rhombohedral titanium molybdenum carbide (TiMoC2) (No. 166) by r²SCAN+rVV10 → atomic volume 10.1 Å3/atom
LaY3O6 (Ia-3) by r²SCAN+rVV10 → atomic volume 15.6 Å3/atom
rhombohedral calcium bismuth selenide (Ca3Bi2Se6) (No. 166) by r²SCAN+rVV10 → atomic volume 27.4 Å3/atom
orthorhombic ZrBi intermetallic (No. 63) by r²SCAN+rVV10 → atomic volume 25.0 Å3/atom [experiment: volume = 24.80 Å³/atom (293 K, diffraction)]